First-principles data

* La5Si3 [I4/mcm]: LDA magnetization M 0.00 Bohr magnetons per atom
* gamma titanium monoaluminide: revPBE magnetization M 0.00 Bohr magnetons per atom
* C15 ZrCr2: rev-vdW-DF2 magnetization M 0.00 Bohr magnetons per atom
* EuO [Fm-3m]: r2SCAN+D4 magnetization M 3.49 Bohr magnetons per atom; vs experiment: saturation moment per atom = 3.4 μB (rock-salt)
* titanium(II) bromide [P-3m1]: vdW-DF-cx (remark: in its own antiferromagnetic order) magnetization M 0.00 Bohr magnetons per atom
* potassium monoferrite [Pbca]: vdW-DF2 (remark: in its own antiferromagnetic order) magnetization M 0.00 Bohr magnetons per atom
* trichromium dicarbide [Pnma]: vdW-DF-cx magnetization M 0.00 Bohr magnetons per atom
* hexagonal dinickel phosphide: GGA-PBEsol magnetization M 0.00 Bohr magnetons per atom
* orthorhombic chromium monoboride: GGA-PBE magnetization M 0.00 Bohr magnetons per atom
* GdAgGe [P-62m]: LAK magnetization M 0.78 Bohr magnetons per atom
* Pb2(VO)3(SeO3)5 [Pnma]: B3LYP (remark: in its own antiferromagnetic order) magnetization M 0.00 Bohr magnetons per atom
* A15 trivanadium silicide [Pm-3n]: revPBE magnetization M 0.00 Bohr magnetons per atom
* K2EuGeSe5 [P21/c]: PBE+D3 (remark: in its own antiferromagnetic order) magnetization M 0.00 Bohr magnetons per atom
* nickel(II) carbonate [R-3c]: HSE (remark: in its own antiferromagnetic order) magnetization M 0.00 Bohr magnetons per atom
* 9R-barium ruthenium trioxide [R-3m]: optB86b-vdW (remark: in its own antiferromagnetic order) magnetization M 0.00 Bohr magnetons per atom; vs experiment: BaRuO3 (3C cubic perovskite, Pm-3m): saturation moment per atom = 0.16 μB
* AlB2-type vanadium diboride: r2SCAN+rVV10 magnetization M 0.00 Bohr magnetons per atom
* strontium ferrite [P63/mmc]: HSE magnetization M 0.62 Bohr magnetons per atom; vs experiment: saturation moment per atom = 0.631 μB (M-type hexagonal ferrite, per formula unit, at 0 K)
* triiron aluminide [Fm-3m]: vdW-DF2 magnetization M 1.49 Bohr magnetons per atom; vs experiment: saturation moment per atom = 1.3 μB
* cubic lanthanum dihydride: BLYP magnetization M 0.00 Bohr magnetons per atom
* α-samarium metal: HSEsol (remark: in its own antiferromagnetic order; 4f moments left out) magnetization M 0.00 Bohr magnetons per atom
* α-sodium iridate: r2SCAN+rVV10 (remark: in its own antiferromagnetic order) magnetization M 0.00 Bohr magnetons per atom
* skutterudite EuOs4Sb12: PBE+D3 magnetization M 0.36 Bohr magnetons per atom; vs experiment: saturation moment per atom = 0.3529 μB (1.8 K, magnetisation)
* CaCu5-type lanthanum pentanickel: BLYP magnetization M 0.24 Bohr magnetons per atom
* α-cobalt diiodide: HSE06+D3 (remark: D3 may have made this false; in its own antiferromagnetic order) magnetization M 0.00 Bohr magnetons per atom
* C15 TaV2: LDA magnetization M 0.00 Bohr magnetons per atom
* Heusler Co2TiAl: GGA-PBE magnetization M 0.25 Bohr magnetons per atom; vs experiment: saturation moment per atom = 0.175 μB (L2_1)
* Heusler Cu2MnIn: HSE06+D3 magnetization M 1.08 Bohr magnetons per atom; vs experiment: saturation moment per atom = 1 μB (moment per Mn)
* L21 Fe2VSn: B3LYP (remark: in its own antiferromagnetic order) magnetization M 0.00 Bohr magnetons per atom
* hexagonal vanadium disilicide: r²SCAN magnetization M 0.08 Bohr magnetons per atom
* marcasite-type iron diselenide [Pnnm]: revTPSS magnetization M 0.00 Bohr magnetons per atom
* chromium heminitride [P-31m]: revPBE+D3 (remark: in its own antiferromagnetic order) magnetization M 0.00 Bohr magnetons per atom
* L12 ScRh3: r²SCAN magnetization M 0.00 Bohr magnetons per atom